Calculated properties

DFT (r2SCAN) run on YbNi2H7 in C2/m, No. 12 finished: mass density = 6.49 g cm⁻³, formation energy with respect to competing phases = 107 meV per atom, E_coh = 2.99 eV/atom, density of states at the Fermi level = 0.37 per eV per atom
DFT (r2SCAN) run on RbLi3BeO3 in Aem2 finished: mass density = 3.13 g cm⁻³, formation energy with respect to competing phases = 12 meV per atom, E_coh = 4.32 eV/atom
QSGW run on HgO (mercuric oxide) in Cmcm, No. 63 finished: calculated band gap = 3.75 eV [experiment: HgO (Pnma): band gap = 2.19 eV (powder, photoconductivity)]
DFT-PBE run on UAlSi in P6/mmm finished: mass density = 8.24 g cm⁻³, formation energy with respect to competing phases = 177 meV per atom, E_coh = 4.86 eV/atom, density of states at the Fermi level = 2.36 per eV per atom
DFT-PBE run on B2 YbMg, no spin finished: V/N = 29.0 Å3/atom
DFT (r2SCAN) run on LiSbO3 in C2/c finished: mass density = 5.07 g cm⁻³, formation energy with respect to competing phases = 16 meV per atom, E_coh = 4.37 eV/atom
DFT (r2SCAN) run on Cs2AgCuO2 in Imm2, No. 44 finished: V/N = 25.8 Å3/atom
r2SCAN+rVV10 run on Tl2ZnGeTe4 in I-42m, No. 121 finished: E_form = -0.33 eV/atom